DFT results

- BaZn2Si2 (I4/mmm), (100) surface, 8.9 Å film: r²SCAN+SOC density of states within about 0.2 eV of the Fermi energy 0.200 states/eV per atom
- CdZn2STe2 (I-4m2), neutral Cd-on-Zn antisite, 30-atom cell: evGW@r²SCAN calculated widest gap in the density of states around EF 1.840 eV, calculated ε(lowest unoccupied) − ε(highest occupied) 1.840 eV
- Pd8InAl2 (P-1): DFT (PBEsol) density of states within about 0.4 eV of the Fermi energy 0.417 states/eV per atom
- V5MoSi2 (No. 115), substitutional Zr impurity at the vanadium site (site 1 of 2), 1/20 substitution: DFT (PBEsol) density of states within about 0.4 eV of the Fermi energy 1.076 states/eV per atom
- Zn2TiO4 (P4322), Fe substituting for Zn (4-fold site), 1 in 8: GW (G₀W₀@r²SCAN) calculated ε(lowest unoccupied) − ε(highest occupied) 1.438 eV
- InGaAsSb (I212121): HSE06 hybrid DFT calculated widest gap in the density of states around EF 0.378 eV, calculated ε(lowest unoccupied) − ε(highest occupied) 0.378 eV
- ordered Hg0.4Zn0.6Se0.6Te0.4 (No. 8), (010) facet, 4.2-Å-thick slab: DFT (PBEsol) calculated bandgap 1.76 eV
- ScSe2, freestanding sheet: vdW-DF3-opt2 conduction band minimum below the vacuum level 4.59 eV
- CsVN2 (No. 227): r2SCAN meta-GGA bulk elastic modulus 116 GPa
- La6GeP2Te3 (P-1): r2SCAN meta-GGA density of states within about 0.4 eV of the Fermi energy 0.370 states/eV per atom
- Ni2Sn3 (No. 167): DFT (PBEsol) enthalpy of formation -0.22 eV atom⁻¹
- MoIr2 (Pnma), (100) surface, 7.1 Å film: r²SCAN+SOC E_vac − EF 4.97 eV
- Ta2W3Mo2 (No. 12), neutral N interstitial, 28-atom cell, chemical potentials of the pure elements: SevenNet-l3i5 (machine-learned potential) defect formation energy -0.05 eV
- Mg2ZnSi, (010) film, about 8 Å thick (on the ordered crystal's own axes), with Cd for the outermost Mg: AM05 density of states within about 0.2 eV of the Fermi energy 0.426 states/eV per atom
- AuSnAs (P3m1), (11-20) surface, 5.9 Å film: HSE06 hybrid DFT (remark: doubtful: it includes the strain energy of another functional's geometry) specific surface energy 0.47 J/m2
- Y2Cu2O5 (No. 12), (100) facet, 11.5-Å-thick slab: HSE06 hybrid DFT (remark: doubtful: it includes the strain energy of another functional's geometry) specific surface energy 0.69 J/m2
- SnGeSiO6 (No. 149), (11-20) facet, 9.6-Å-thick slab: r²SCAN-L conduction band minimum below the vacuum level 5.79 eV
- Bi2Se2Te (No. 160), freestanding sheet, 2 ML: TASK calculated lowest direct bandgap 1.067 eV; vs observed: bulk Bi2Se2Te (alloy, R-3m): band gap 0.25 eV (ARPES at 10-80 K)
- filled β-Mn-type Mo3Pt2N, (001) facet, 5.1-Å-thick slab: DFT (PBEsol) calculated bandgap 0.00 eV
- Ba4CuAgAu2O8 (I4/mmm): GAM density of states within about 0.4 eV of the Fermi energy 0.891 states/eV per atom, mixing enthalpy with respect to P4/mmm Ba2CuAuO4 and P4/mmm Ba2AgAuO4 -6.350 meV/atom
- Ta2WMn (No. 51): MACE-MPA-0 (machine-learned potential) enthalpy of formation -0.17 eV atom⁻¹
- SrCaNiZn (No. 160), (11-20) facet, 4.2-Å-thick slab: HISS calculated bandgap 0.00 eV
- ZrNiInSe3 (No. 63), neutral Zr vacancy, 36-atom cell, chemical potentials of the pure elements: PET-OMat-S (machine-learned potential) defect formation energy 4.35 eV
- Hg6SSe2Te3 (P1), neutral Se-on-Te antisite (site 1 of 3), 36-atom cell, from the pure elements: DFT (PBEsol) defect formation energy -0.15 eV